Task: estimate the r²SCAN+D3(BJ) result for KGaSSe (space group #160) (remark: without LO-TO splitting).
Answer: highest phonon wavenumber at q = 0 (without LO–TO splitting) 320 cm^-1

Task: estimate the HSE06 result for Sr3BaS4 (space group P4/mmm).
Answer: theoretical lowest direct bandgap 3.303 eV

Task: estimate the r²SCAN result for LuB2C2 (space group I4/mcm).
Answer: formation energy per atom -0.51 eV atom⁻¹

Task: estimate the r²SCAN+D3(BJ) result for CsKScBiTe4 (space group #10).
Answer: εs 19.8

Q: What does r²SCAN0 give for α-silver aluminate (-0.8% biaxial strain in the (0001) plane)?
A: The theoretical lowest direct bandgap is 5.228 eV.

Q: What does r²SCAN+rVV10 give for Sn2ZrS4Se2 (space group P3m1)?
A: The volume per atom is 23.9 A^3/atom.

Task: estimate the r²SCAN+SOC result for FeNi2Se4 (space group #12) (remark: doubtful).
Answer: DOS within ~0.2 eV of EF 0.455 states/eV per atom, highest spin magnetic moment among all atomic sites 3.275 μB and maximum absolute site-resolved orbital moment m_orb 0.068 μB

Q: What does LDA give for Mg4TeSe3 (space group #215)?
A: The volume per atom is 26.9 A^3/atom.

Task: estimate the r²SCAN result for Ti2TaAlC2 (space group P63mc).
Answer: DOS within ~0.4 eV of EF 0.314 states/eV per atom

Q: What does PET-OMat-S (machine-learned potential) give for MgZn3SeTe2S (space group Pm)?
A: The volume per atom is 26.7 A^3/atom.

Q: What does WC give for NiPt2Ag3Bi6 (space group #148)?
A: The DOS within ~0.4 eV of EF is 0.393 states/eV per atom.

Q: What does r²SCAN+rVV10 give for GeSc2STe3 (space group #160) (-0.5% biaxial strain in the (0001) plane)?
A: The DOS within ~0.2 eV of EF is 0.242 states/eV per atom, the E_strain is 0.452 meV atom⁻¹ and the mean in-plane normal stress in the tension-positive convention is -0.559 GPa.

Q: What does r²SCAN give for SrS (strontium sulfide) (space group #160)?
A: The volume per atom is 27.8 A^3/atom.
Experimentally, SrS (Fm-3m) has a volume of 27.14 Å³/atom (diffraction).

Task: estimate the r²SCAN result for In2GaAlP4 (space group P3m1) (remark: without LO-TO splitting).
Answer: highest phonon wavenumber at q = 0 (without LO–TO splitting) 439 cm^-1

Task: estimate the MACE-MPA-0 (machine-learned potential) result for MgPd2Ga (space group #194).
Answer: bulk modulus B0 89 GPa

Task: estimate the r²SCAN+D3(BJ) result for Sc2Br4ICl (space group #8).
Answer: harmonic average of the effective mass of holes over crystal directions 1.237 m_0, maximum phonon frequency at Γ (simulation cell) 310.3 cm^-1 and enthalpy of mixing ΔH_mix from the C2/m end members ScBr2I and ScBr2Cl 3.521 meV atom⁻¹

Task: estimate the PET-OMAD-S (machine-learned potential) result for SrZn3S4 (space group P4/mmm).
Answer: formation energy per atom -0.82 eV atom⁻¹

Q: What does r²SCAN+D3(BJ)-ATM give for Li3Au (space group #225)?
A: The volume per atom is 14.8 A^3/atom.
In the lab, it shows a volume of 15.64 Å³/atom (diffraction).

Q: What does PBEsol give for NiSi (nickel monosilicide) (space group #59)?
A: The min. optical phonon freq. at Γ (imag. as negative) is 181.7 cm^-1.

Task: estimate the PBEsol result for RbCsTl2BrCl3 (space group #6).
Answer: modulus of rigidity (Hill average) 7.24 GPa, Young's modulus E in the Hill approximation 19.21 GPa, Poisson's ratio (Voigt–Reuss–Hill average) 0.326, vL (polycrystal) 2.444 km s⁻¹ and transverse elastic wave velocity in the polycrystal 1.241 km s⁻¹

Task: estimate the r²SCAN result for InGa4P2Sb3 (space group R3m) (at 2 GPa).
Answer: ΔV/V0 -3.047 %

Task: estimate the r²SCAN+rVV10 result for Ga3VO7 (space group #160) (+2% biaxial strain in the (11-20) plane, other dimensions held).
Answer: E_strain 10.30 meV atom⁻¹ and mean in-plane normal stress in the tension-positive convention 6.754 GPa

Q: What does HISS give for NbMo2 (space group #65)?
A: The DOS within ~0.2 eV of EF is 0.403 states/eV per atom.

Task: estimate the HISS result for Cs2TiF4Cl2 (space group #12).
Answer: min. optical phonon freq. at Γ (imag. as negative) 40.85 cm^-1